DFT results

HSEsol predicts that triclinic Sn3Ge9Si2 in P1 has a theoretical widest gap in the density of states around EF of 0.447 eV and a theoretical gap between the highest occupied and lowest unoccupied levels of 0.447 eV.
DD-RSH-CAM gives the v_Cs (q = 0) defect (next to 4 F and 2 H) in tetragonal Cs5HF4 in I4/m (simulation box of 30 atoms) a theoretical widest gap in the density of states around EF of 4.651 eV, a theoretical gap between the highest occupied and lowest unoccupied levels of 1.577 eV, a net spin magnetization integrated over the cell of 1 Bohr magnetons and a max. atomic spin moment ms of 0.577 Bohr magnetons.
r²SCAN gives the v_Ca (q = 0) defect in monoclinic Sr2CaSnTe4 in P2/m (simulation box of 32 atoms) a theoretical widest gap in the density of states around EF of 2.047 eV and a theoretical gap between the highest occupied and lowest unoccupied levels of 0.000 eV.
Experiment gives undoped CaMoO4 (I41/a) a band gap of 4.76 eV (single crystal, optical absorption edge). PBEsol predicts that Rh substituting for Ca in scheelite-type CaMoO4 in I41/a (1 in 8) (remark: doubtful) has a theoretical widest gap in the density of states around EF of 0.815 eV.
As measured, undoped BaAlBO3F2 (P-62c) has an optical gap of 7.52 eV (UV absorption edge). r2SCAN+D4 gives a neutral F vacancy in BaAlBO3F2 in P63/m (48-atom cell) a theoretical widest gap in the density of states around EF of 4.341 eV and a theoretical gap between the highest occupied and lowest unoccupied levels of 1.407 eV.
In the lab, undoped MgMoO4 (C2/m) shows a band gap of 4.97 eV (single crystal, optical absorption edge). r2SCAN0 predicts that the Ru_Mg defect (site 1 of 2) in beta-magnesium molybdate in C2/m (substituted fraction x = 1/4) (remark: doubtful) has a theoretical widest gap in the density of states around EF of 3.544 eV.
HISS+SOC predicts that the Se_Hf (q = 0) defect (next to 2 S and 4 Se) in a sheet of HfSSe (simulation box of 36 atoms) has a theoretical widest gap in the density of states around EF of 2.059 eV and a theoretical gap between the highest occupied and lowest unoccupied levels of 2.059 eV.
As measured, undoped BaS (Fm-3m) has an optical gap of 3.88 eV (at an unstated temperature). HSE06 predicts that the v_S (q = 0) defect in rhombohedral barium monosulfide in R-3m (biaxially strained by +0.8% in the (111) plane, cell of 32 atoms) (remark: doubtful: the run may have ended in a false, metastable or unconverged electronic or spin state) has a theoretical widest gap in the density of states around EF of 1.683 eV, a net spin magnetization integrated over the cell of 2 Bohr magnetons and a max. atomic spin moment ms of 0.021 Bohr magnetons.
HSE06 gives orthorhombic LaO2 in Immm a theoretical widest gap in the density of states around EF of 4.498 eV and a theoretical gap between the highest occupied and lowest unoccupied levels of 4.498 eV.
LDA gives a neutral P-on-In antisite (site 4 of 6) in In6Al2P7Sb in R3m (48-atom cell) a theoretical widest gap in the density of states around EF of 0.311 eV and a theoretical gap between the highest occupied and lowest unoccupied levels of 0.311 eV.
HSE12 predicts that the As_Sb defect in tetragonal GaAlSb2 in I-42d (substituted fraction x = 1/16) has a theoretical widest gap in the density of states around EF of 1.443 eV and a theoretical gap between the highest occupied and lowest unoccupied levels of 1.443 eV.
DD-PBE0 predicts that rhombohedral CdB2GeO6 in R-3 has a theoretical widest gap in the density of states around EF of 6.649 eV and a theoretical gap between the highest occupied and lowest unoccupied levels of 6.649 eV.
r2SCAN+D3(BJ) gives Se substituting for O (next to 2 Ge and 1 Sn) in SnGeO4 in Cmmm (1 in 16) a theoretical widest gap in the density of states around EF of 0.535 eV and a theoretical gap between the highest occupied and lowest unoccupied levels of 0.535 eV.
PBEsol0 predicts that triclinic MgSc2VO6 in P1 has a theoretical widest gap in the density of states around EF of 3.662 eV, a theoretical gap between the highest occupied and lowest unoccupied levels of 3.662 eV and a max. atomic spin moment ms of 0.814 Bohr magnetons.
WC gives the Cu_Mn defect in rhombohedral MgMnC2O6 in R-3 (substituted fraction x = 1/4) (remark: doubtful: the moment doesn't fit the electron count, so bands are partly filled on this k-mesh) a theoretical widest gap in the density of states around EF of 2.312 eV and a theoretical gap between the highest occupied and lowest unoccupied levels of 0.000 eV.
r2SCAN+rVV10+SOC gives the Ga_Al defect in monoclinic aluminum orthoniobate (with 25% gallium) a theoretical widest gap in the density of states around EF of 4.022 eV and a theoretical gap between the highest occupied and lowest unoccupied levels of 4.022 eV.